Simulation summary

formula; space group; case; functional; volume [Å³ per atom]; measured
Fe₂NiPt; Pmmm, No. 47; ε_biax = -0.8% in the (010) plane; MACE-MPA-0 (machine-learned potential); 12.8; -
AlAs₈Ga₇; Cm, No. 8; ε_biax = +1% in the (100) plane; GFN1-xTB (tight binding); 24.1; -
ferroelectric LiNbO₃; -; +1.2% axial strain in the [0001] direction; PBE; 10.9; unstrained LiNbO3 (R3c): volume = 10.63 Å³/atom (293 K, diffraction)
In2AlAs3; Imm2; -; revPBE; 28.2; -